First-principles data

We ran r²SCAN on Cr₃AlB₂ [Pmmn, no. 59] and found that its density ρ is 5.73 g/cm3, its decomposition energy ΔEd (compound minus competing phases) is 39 meV atom⁻¹, its cohesive energy is 4.73 eV/atom and its N(EF) is 0.49 per eV per atom.

We ran HSE on CdGeO₃ [R-3c, no. 167] and found that its calculated minimum direct energy gap is 2.93 eV.

When PbMnCl₆ [R-3m, no. 166] is calculated with r2SCAN+rVV10, the maximum on-site magnetic moment is 2.87 Bohr magnetons, the magnetization is 0.00 T and the energy of the lowest non-ferromagnetic order relative to the ferromagnetic state is -11 meV per magnetic atom.

We ran r²SCAN on Cs₂YInH₆ [Fm-3m, no. 225] and found that its E_form is -0.19 eV/atom.

When K₂AgFeCl₆ [P2₁/c, no. 14] is calculated with r2SCAN+rVV10, the cell volume per atom is 24.4 Å³/atom.

We ran GGA-PBE on TiNi₂ZnSb₂ [I-42d, no. 122] and found that its E_form is -0.43 eV/atom.

In experiments on Fe2TiSn (Fm-3m), the volume is 13.96 Å³/atom (diffraction). We ran r²SCAN on Heusler Fe₂TiSn [Fm-3m, no. 225] (no spin) and found that its cell volume per atom is 13.4 Å³/atom.

We ran r²SCAN on Sc₂Pt₃Sn₃ [P6₃/mcm, no. 193] and found that its E_form is -0.88 eV/atom.

We ran r²SCAN on U11C4S4 [C2/m] (species: H2O, start: crystal) (remark: the crystal is unstable) and found that its energy released on H₂O uptake is 4.84 eV per molecule.

When UFeGa [P-62m] is calculated with r²SCAN, the density ρ is 11.70 g/cm3, the decomposition energy ΔEd (compound minus competing phases) is 132 meV atom⁻¹, the cohesive energy is 4.46 eV/atom and the N(EF) is 1.18 per eV per atom.

We ran r²SCAN on Li₂Y₃CuGe₃ [Amm2, no. 38] and found that its magnetic moment is 0.00 Bohr magnetons per atom.

When Pt₆Cu₂B [Fm-3m, no. 225] is calculated with r²SCAN, the density ρ is 17.17 g/cm3, the cohesive energy is 5.50 eV/atom and the N(EF) is 0.78 per eV per atom.

We ran r²SCAN on full-Heusler Ru₂ZrSn and found that its rigidity modulus is 115 GPa and its modulus of elasticity in tension is 291 GPa.

We ran r²SCAN on Mn2BeP2 [Ibam] and found that its maximum on-site magnetic moment is 3.77 Bohr magnetons, its magnetization is 0.00 T and its energy of the lowest non-ferromagnetic order relative to the ferromagnetic state is -443.1 meV per magnetic atom.

We ran r2SCAN+rVV10 on Mn₂CrHf₂N₅ [P2₁/m, no. 11] and found that its E_form is -1.26 eV/atom.

When Ta₃WO₆ [P-1, no. 2] is calculated with r²SCAN, the density ρ is 10.43 g/cm3, the cohesive energy is 7.26 eV/atom and the N(EF) is 0.072 per eV per atom.

When B8Se6S9 [P63/m] is calculated with HSE06+D3, the calculated minimum direct energy gap is 2.60 eV, the density ρ is 2.29 g/cm3 and the decomposition energy ΔEd (compound minus competing phases) is 66 meV atom⁻¹.

We ran r²SCAN on NbMn2Co4Ge [P4/mmm] and found that its maximum on-site magnetic moment is 3.46 Bohr magnetons, its magnetization is 1.29 T, its magnitude of the spin polarisation P at the Fermi energy is 87 % and its energy of the lowest non-ferromagnetic order relative to the ferromagnetic state is 150 meV per magnetic atom.

When Li₂AuBi [Cmcm, no. 63] is calculated with r2SCAN+rVV10, the E_form is -0.43 eV/atom.

When Li₂BaMg₂Te₄ [C2/m, no. 12] is calculated with HSEsol, the E_form is -1.25 eV/atom.

We ran HSE on ordered Cd₀.₇₅Zn₀.₂₅Te₀.₅Se₀.₅ [C2, no. 5] and found that its calculated E_gap is 1.57 eV.

When Eu2H2ICl [P4/nmm] is calculated with r²SCAN, the magnetic moment is 2.33 Bohr magnetons per atom.

When AuInBr₄ [C2/c, no. 15] is calculated with GGA-PBE, the magnetic moment is 0.00 Bohr magnetons per atom.

When LuNi [Cmcm, no. 63] is calculated with r²SCAN, the density ρ is 10.54 g/cm3, the cohesive energy is 4.94 eV/atom and the N(EF) is 0.633 per eV per atom.